With HSE06 hybrid DFT, we obtain for WCo4NiSi9 in R3m, rhombohedral (uniaxially strained by -2.4% along [1-100]) a calculated band gap of 0.00 eV.
With HISS, we obtain for tetragonal lead(II) oxide (+2.25% shear, axes [100] and [001]) a calculated band gap of 2.15 eV. When PbO (P4/nmm) is measured, the band gap is 1.94 eV (an indirect gap, at 300 K, by optical absorption, on a single crystal).
With RS-DDH, we obtain for C2H10N2O5 in P2_12_12, orthorhombic ((100) in-plane biaxial strain of +2.4%) a calculated band gap of 7.57 eV.
With DFT-LDA, we obtain for Ba2HFBr2 in P-4m2 a calculated band gap of 3.58 eV.
Calculations on K4Au2PBi in Amm2 (+1% uniaxial strain along [100]) with HSE06 hybrid DFT yield a calculated band gap of 1.54 eV.
With M06-SX, we obtain for Cd5HgS4Se2 in P3m1, trigonal a calculated band gap of 1.38 eV.
With r2SCAN meta-GGA, we obtain for Zr4PdSi4 in C2/m, monoclinic a calculated band gap of 0.00 eV.
With GGA-PBEsol, we obtain for BeMg2SeTe2 in Imm2 (+2.4% biaxial strain in the (010) plane) a calculated band gap of 1.73 eV.
With HSEsol, we obtain for PtPdAuGa in P4mm, tetragonal a calculated band gap of 0.00 eV.
With GGA-PBEsol, we obtain for MgLa2 in I4/mmm, tetragonal a calculated band gap of 0.00 eV.
Calculations on ZnHg4S2Se3 in I-4m2, tetragonal with HSE06 hybrid DFT yield a calculated band gap of 0.28 eV.
Calculations on silicon-III (uniaxially strained by -1.5% along [110]) with TM yield a calculated band gap of 0.00 eV. Experimentally, unstrained Si (Ia-3) has a band gap of 0.03 eV (far-infrared transmission).
Calculations on AgRu2Al3In in Amm2 (+3.6% biaxial strain in the (001) plane, other dimensions held) with HSE06 hybrid DFT yield a calculated band gap of 0.00 eV.
Calculations on In6P4AsSb in P3m1 (-2% biaxial strain in the (0001) plane) with GGA-PBEsol yield a calculated band gap of 0.00 eV.
Calculations on ilmenite-type cadmium metastannate (uniaxially strained by +2% along [11-20]) with HSE06 hybrid DFT yield a calculated band gap of 2.75 eV. When unstrained CdSnO3 (ilmenite, R-3) is measured, the band gap is 3.07 eV.
With MS1, we obtain for Nb2TaMo in Fm-3m, cubic a calculated band gap of 0.00 eV.
Calculations on YPt2NiGa4 in R-3m with HSE06 hybrid DFT yield a calculated band gap of 0.00 eV.
Calculations on Rb2SrSn2S4 in C2/m, monoclinic with evGW@r2SCAN yield a calculated band gap of 2.00 eV.
Calculations on Mg2Y2Rh4SnSi3 in P-1 (P-1 order with 42% unlike pairs) with HSE06 hybrid DFT yield a calculated band gap of 0.00 eV.
With GGA-PBEsol, we obtain for Ni4Pt4Cu in I4/mmm, tetragonal (under biaxial strain of +3% in the (110) plane, other dimensions fixed) a calculated band gap of 0.00 eV.
With MS-B86bl, we obtain for ScNiCoGe in F-43m (at 15 GPa) a calculated band gap of 0.00 eV.
Calculations on InAlSe2 in I-42d, tetragonal with r2SCAN meta-GGA yield a calculated band gap of 1.70 eV.
With HSE06+D3(BJ), we obtain for ZrSn2S6 in P-3m1, trigonal a calculated band gap of 1.87 eV.
With HSE06 hybrid DFT, we obtain for MnPdSeS3 in Cm, monoclinic (uniaxially strained by +0.8% along [010]) a calculated band gap of 0.00 eV.
Calculations on PtNi3Al4 in Im-3m, cubic with HSE06 hybrid DFT yield a calculated band gap of 0.00 eV.
With HSE06+D3, we obtain for C2H12F6N6Ti in C2/m, monoclinic a calculated band gap of 4.48 eV.
Calculations on Ru3ZnSi2 in P4/mmm (at 6 GPa) with DFT-LDA yield a calculated band gap of 0.00 eV.
With HSE06 hybrid DFT, we obtain for YbCoIn5 in P4/mmm, tetragonal (remark: 4f levels left out) a calculated band gap of 0.00 eV. As measured, it has a band gap of 0 eV (a metal, no gap).
Calculations on Cs2NaFeF6 in Fm-3m with evGW0@r2SCAN yield a calculated band gap of 8.85 eV.
With r2SCAN+rVV10, we obtain for rhombohedral graphite (carbon) in R-3m, rhombohedral (at 4 GPa) a calculated band gap of 0.00 eV. Measurements on C (diamond, Fd-3m) find a band gap of 5.47 eV (undoped).
Calculations on Cs3In3As2 in R-3m (on the lattice of Cs3In3P2) with HSE06 hybrid DFT yield a calculated band gap of 0.00 eV.
Calculations on mercury gallium selenide in I-4, tetragonal (in the unit cell of HgGa2S4) with PBE0@PBE yield a calculated band gap of 2.64 eV. Experimentally, unstrained HgGa2Se4 (I-4) has a band gap of 1.95 eV (single crystal, photoelectric measurements).